First-principles data

NiB (nickel monoboride) (C2/c), neutral antisite B on the Ni sublattice, calculated in a cell of 32 atoms
functional: r2SCAN
density of states within about 0.4 eV of the Fermi energy: 0.338 states/eV per atom

intermetallic CuTi2Bi3 (P-4m2)
functional: PBEsol+DMFT
largest screened d-shell local moment in the paramagnetic phase: 0.302 Bohr magnetons
largest unscreened (instantaneous) d-shell local moment: 1.704 Bohr magnetons

BiSO (I4/mmm)
functional: r2SCAN
hole conductivity effective mass (directional harmonic mean): 0.323 m_e

Pb5Ge3O11 (lead germanate) (P3), Bi dopant on a Pb site (site 7 of 9), on 1 of 15 sublattice sites
functional: WC
theoretical widest gap in the density of states around EF: 2.078 eV
theoretical highest occupied to lowest unoccupied eigenvalue gap: 0.000 eV
observed: undoped Pb5Ge3O11 (P3): band gap 3.2 eV (single crystal, approximate)

molybdenum indium oxide (MoInO4) (Cmmm)
functional: r2SCAN
remark: doubtful
me*: 1.39 m_e

SnPt3S2Se6, neutral missing Se atom (site 6 of 6) in a sheet, calculated in a cell of 36 atoms
functional: LDA
theoretical widest gap in the density of states around EF: 0.543 eV
theoretical highest occupied to lowest unoccupied eigenvalue gap: 0.543 eV

(100) intermetallic Zr5FePt2 surface (Pbam), film thickness 7.2 Å
functional: PBEsol
theoretical VBM–CBM gap: 0.0 eV

Ba6Mg5Ag (Cmmm), (100) surface, 9.0 Å film
functional: r2SCAN+SOC
E_vac − EF: 2.5 eV

UPTe (I4/mmm)
functional: rVV10
density of states within about 0.4 eV of the Fermi energy: 1.785 states/eV per atom
spin polarization near EF: 64.71 %
largest local magnetic moment (spin contribution): 1.415 Bohr magnetons
observed: ordered moment 1.44 μB (for U, 4.2 K, neutron powder diffraction)

Ba3Au4Cu2 (C2/m), (010) surface, 6.9 Å film
functional: optB88-vdW
E_vac − EF: 2.5 eV

zirconium tungsten molybdenum nitride (ZrWMoN2) (Cc), (010) surface plane, film thickness 5.2 Å
functional: TM
E_vac − EF: 3.4 eV

chromium molybdenum vanadium nitride (Cr2MoVN4) (P-6m2), Al dopant on a Cr site, Al doping level: 12.5%
functional: LDA
density of states within about 0.4 eV of the Fermi energy: 0.590 states/eV per atom
spin polarization near EF: -0.95 %
total magnetization of the cell: 0.609 Bohr magnetons
largest local magnetic moment (spin contribution): 0.171 Bohr magnetons